We ran SevenNet-l3i5 (machine-learned potential) on AlGaIn2N4 (Cm) and found that its ΔH_f is -0.40 eV per atom.
When Mo2NbReS8 (P3m1) (+1.5% biaxial strain in the (0001) plane) is calculated with rev-vdW-DF2 (remark: doubtful), the maximum spin magnetic moment on a single atom is 0.307 Bohr magnetons.
We ran DFT-PBEsol on N11Na3V6 (P4bm) (at 4 GPa) and found that its volume per atom is 12.8 A^3/atom.
We ran PET-OMat-S (machine-learned potential) on Cu2S4SnZn (I-42m) (+1.5% biaxial strain in the (110) plane) and found that its E_strain is 3.585 meV per atom and its average in-plane stress (tensile positive) is 1.852 GPa.
When NaCl-type CeTe is calculated with SCAN (remark: doubtful: the cell isn't fully relaxed; without LO-TO splitting), the highest Γ-point phonon frequency is 159 cm-1.
When CaNb2O6Sr (Fm-3m) is calculated with DFT (LDA), the electronic DOS in a window of about ±0.2 eV centered on the Fermi energy is 0.243 states/eV per atom.
When CuSe (Fm-3m) is calculated with DFT (LDA), the electronic DOS in a window of about ±0.2 eV centered on the Fermi energy is 0.464 states/eV per atom, the Fermi velocity averaged over the Fermi surface is 8.961 10⁵ m/s and the ΔE (vs. P63/mmc phase) is 5.57 meV per atom.
When Ag5Al3Sb4 (Pmm2) is calculated with DFT (LDA), the electronic DOS in a window of about ±0.4 eV centered on the Fermi energy is 0.374 states/eV per atom.
We ran WC on MnO4V (P21/c) (+2.4% biaxial strain in the (010) plane, other dimensions held) and found that its electronic DOS in a window of about ±0.4 eV centered on the Fermi energy is 0.307 states/eV per atom, its spin polarization near the Fermi level is 74.77 % and its maximum spin magnetic moment on a single atom is 3.141 Bohr magnetons.
We ran DFT (r2SCAN) on NTa (P63mc) and found that its ΔH_f is -0.93 eV per atom. As measured, NTa (hexagonal) has a formation enthalpy of -251 kJ/mol (298 K).
When KO4W2 (Fd-3m) (at 3 GPa) is calculated with DFT-PBEsol, the unit-cell parameter a is 9.138 Å, the theoretical density is 8.197 g/cm3 and the mean nearest-neighbour (NN) spacing is 2.115 Å.
When Nb2CN (R-3m) (-0.8% uniaxial strain along [0001]) is calculated with DFT-PBE, the electronic DOS in a window of about ±0.2 eV centered on the Fermi energy is 0.311 states/eV per atom, the Fermi velocity averaged over the Fermi surface is 7.199 10⁵ m/s, the E_strain is 0.877 meV per atom and the uniaxial normal stress (compression negative) is -3.175 GPa.
When Al2AsGa2P3 (Amm2) (+3.6% shear strain between [001] and [010]) is calculated with GW (G0W0@PBE), the calculated smallest valence-to-conduction band gap at the same k-point is 1.983 eV.
We ran DFT (r2SCAN) on CuH3K (I4/mcm) and found that its softest optical mode frequency at q = 0 (negative if unstable) is -373.0 cm-1.
When thiospinel CuS4Ti2 (Fd-3m) (-2% biaxial strain in the (001) plane) is calculated with DFT (LDA), the E_strain is 6.694 meV per atom and the average in-plane stress (tensile positive) is -3.318 GPa.
When AuBiS4 (P2/m) is calculated with SevenNet-l3i5 (machine-learned potential), the bulk elastic modulus is 18 GPa.
We ran GW (G0W0@PBE) on NaNbO3 (R3m) and found that its calculated smallest valence-to-conduction band gap at the same k-point is 4.899 eV. When NaNbO3 (Pbcm) is measured, the smallest direct gap is 4.45 eV (295 K, spectroscopic ellipsometry).
We ran DFT-PBEsol on ZnAl2O4 spinel (Fd-3m) and found that its calculated energy band gap is 3.93 eV.
We ran DFT-PBEsol on Mn2OSe (P-4m2) (+2% biaxial strain in the (001) plane, other dimensions held) and found that its mean nearest-neighbour (NN) spacing is 2.113 Å, its shortest center-to-vertex distance in the Se coordination polyhedron is 2.503 Å and its longest Se–X distance (X = first-shell neighbor) is 2.503 Å.
We ran DFT-PBEsol on AlAsGaIn2Sb3 (Cm) and found that its Θ_D (elastic) is 236.1 K.
When AlBe2GaIr4 (R-3m) (+0.8% biaxial strain in the (0001) plane) is calculated with DFT-PBEsol, the electronic DOS in a window of about ±0.2 eV centered on the Fermi energy is 0.272 states/eV per atom, the E_strain is 2.024 meV per atom and the average in-plane stress (tensile positive) is 3.437 GPa.
We ran DFT-PBE on MgHgS2 (R3m) and found that its calculated energy band gap is 0.38 eV.
We ran r2SCAN+SOC on Re3S4Te4W (R3m) (remark: doubtful) and found that its electronic DOS in a window of about ±0.4 eV centered on the Fermi energy is 0.246 states/eV per atom.
We ran DFT-PBEsol on Sr2MnFeO6 (P4/mmm) (-1.6% biaxial strain in the (100) plane) and found that its net magnetic moment μ is 0.65 μB/atom.